Crystal & Space group & System & Method & Remark & Result & measured \\
\hline
Pd5IrGeSi2 & Amm2 & - & r2SCAN meta-GGA & - & cell volume per atom 14.7 Å³ per atom & - \\
β-H2CdO2 & - & - & r2SCAN+D3(BJ) & - & cell volume per atom 9.8 Å³ per atom & H2CdO2 (Cm): volume 9.85 Å³/atom (diffraction) \\
Fe2PtPd intermetallic & Pmmm, No. 47 & on the lattice of Fe2PtNi & WC & - & calculated bandgap 0.00 eV & - \\
PtRu3GeSi3 & Pm, No. 6 & - & DFT (PBE) & - & average DOS within approximately ±0.2 eV of the Fermi level 0.466 states/eV per atom & - \\
hafnium niobium sulfide HfNb3S8 & Cmmm, No. 65 & - & DFT (PBE) & - & average DOS within approximately ±0.4 eV of the Fermi level 0.522 states/eV per atom & - \\
zinc indium aluminum oxide ZnInAlO4 & Imma, No. 74 & - & DFT (PBEsol) & - & formation enthalpy -2.07 eV/atom & - \\
NbWTi2O8 & Immm & +1.5% uniaxial strain along [100] & r2SCAN meta-GGA & - & calculated bandgap 0.00 eV & - \\
t-selenium & - & - & DFT-LDA & doubtful: it relaxed to a cell whose proportions differ from the given one's by over 8% & K0 39 GPa & bulk modulus 9 GPa \\
ordered MgS0.5Se0.5 & Ima2, No. 46 & - & PET-OMAD-S+D3(BJ) (machine-learned potential) & - & formation enthalpy -1.33 eV/atom & - \\
Cu2ZnSnSTe3 & P1, No. 1 & - & DFT (PBEsol) & - & lattice parameter a 5.902 Å; lattice parameter b 5.903 Å; lattice constant c 7.180 Å; mass density 5.882 g/cm3; mean nearest-neighbour (NN) spacing 2.413 Å; smallest first-neighbour distance of copper 2.253 Å & - \\
Co3Ni2Si10 & C2/m & -2% uniaxial strain along [001] & r2SCAN meta-GGA & - & cell volume per atom 12.5 Å³ per atom & - \\
SnSb2Te4 & I-4m2 & -3% uniaxial strain along [001] & PET-OMAD-S (machine-learned potential) & - & cell volume per atom 31.4 Å³ per atom & unstrained SnSb2Te4 (R-3m): volume 31.94 Å³/atom (diffraction) \\
CuCl2 (cupric chloride) & - & isolated sheet, -3% uniaxial strain in its plane, at right angles to a shortest lattice vector & DFT (PBE) & doubtful & lattice parameter a 3.288 Å & - \\
WMoTe4 & - & sheet, +1% biaxial strain in its plane & DFT (PBEsol) & - & work function 4.53 eV & - \\
HfZr2C3 & P-3m1 & on the lattice of HfTa2C3 & DFT (PBE) & - & ρ0λ along c 28.20 10⁻¹⁶ Ω m² & - \\
FePdPt2 & Pmmm & +0.75% shear strain between [010] and [100] & MACE-MPA-0 (machine-learned potential) & - & strain energy per atom 0.299 meV per atom; shear stress 0.857 GPa & - \\
YScSi2O7 & C2, No. 5 & - & DFT (PBEsol) & - & lowest Γ-point phonon frequency excluding acoustic modes (imaginary reported as negative) 124.8 cm-1; direction-averaged optical dielectric constant 3.464; directionally averaged long-wavelength refractive index 1.861 & - \\
La2AgGa & P4/mmm & at 6 GPa & DFT (PBEsol) & - & average DOS within approximately ±0.2 eV of the Fermi level 0.848 states/eV per atom & - \\
zinc-blende gallium(III) nitride & F-43m, No. 216 & - & PET-OMAD-S (machine-learned potential) & - & relative energy vs. the wurtzite polymorph 4.09 meV per atom & - \\
PbPtCl6 (lead hexachloroplatinate) & R-3m, No. 166 & - & SevenNet-l3i5 (machine-learned potential) & doubtful: it relaxed to a cell whose proportions differ from the given one's by over 8% & formation enthalpy -0.73 eV/atom & - \\
Sr2ZnMoO6 & Fm-3m & -3% biaxial strain in the (110) plane & HSE06@PBE & - & calculated bandgap 3.89 eV & unstrained Sr2ZnMoO6 (I4/m): band gap 2.7 eV (powder, diffuse reflectance) \\
tantalum niobium carbide Ta2Nb4C3 & Cm, No. 8 & - & DFT-LDA & - & average DOS within approximately ±0.2 eV of the Fermi level 0.380 states/eV per atom; total energy minus that of the C2/m configuration in which 50% of pairs are unlike -0.284 meV per atom & - \\
FePI & Pmn2_1, No. 31 & +2% uniaxial strain along [010], other dimensions held & MACE-MPA-0 (machine-learned potential) & doubtful: it relaxed to a cell whose proportions differ from the given one's by over 8%; without LO-TO splitting & top zone-centre optical mode 252 cm-1 & - \\
InN (indium(III) nitride) & F-43m, No. 216 & - & DFT-LDA & - & cell volume per atom 15.4 Å³ per atom & InN (P63mc): volume 15.39 Å³/atom (diffraction) \\